Computed values

PBE gives Zr3VB4 (#6) a calculated band-gap energy of 0.00 eV.
revPBE gives Li2TaNbO6 (#148) (-1% uniaxial strain along [11-20]) a calculated band-gap energy of 2.82 eV.
PBE0@PBE predicts that CaBaZr2O6 (#38) has a calculated band-gap energy of 5.99 eV.
When unstrained In3PAs2 (alloy, F-43m) is measured, the band gap is 0.7 eV (0 K, transmission edge and photoluminescence). HSEsol gives In3PAs2 (#156) (on the lattice of In3PSb2) a calculated band-gap energy of 0.00 eV.
LDA gives ZrTiSe4 (#13) a calculated band-gap energy of 0.00 eV.
HSE06+D3(BJ)-ATM gives Sr2TiSnO6 (#25) (at 2.5 GPa) a calculated band-gap energy of 3.81 eV.
HSE06@PBE predicts that SnSi2O6 (#5) (-0.8% biaxial strain in the (001) plane) has a calculated band-gap energy of 5.09 eV.
Experimentally, unstrained TiSi (Pnma) has a band gap of 0 eV (metallic, no gap). PBEsol gives TiSi (#65) (+3% biaxial strain in the (001) plane, other dimensions held) a calculated band-gap energy of 0.00 eV.
PBE0@PBE gives Sn2S3Se (P3m1) (+2% biaxial strain in the (0001) plane) a calculated band-gap energy of 2.21 eV.
r2SCAN gives WMoO4 (#65) a calculated band-gap energy of 0.00 eV.
B3LYP predicts that Al4PAs2Sb (#160) (+1% uniaxial strain along [0001]) has a calculated band-gap energy of 1.66 eV.
r2SCAN+rVV10 predicts that a two-dimensional (2D) nanosheet of WSeTe has a calculated band-gap energy of 1.53 eV.
PBE0@PBE gives a two-dimensional (2D) nanosheet of BiSbSe2Te (+2% biaxial strain in its plane) a calculated band-gap energy of 1.80 eV.
SCAN predicts that BaPbTi2O6 (#25) (+3% shear strain between [001] and [010]) has a calculated band-gap energy of 2.47 eV.
SCAN predicts that SnSiO4 (Cmmm) (+2% biaxial strain in the (001) plane, other dimensions held) has a calculated band-gap energy of 2.36 eV.
LDA predicts that TiPt3SSe7 (#6) (at 2 GPa) has a calculated band-gap energy of 0.00 eV.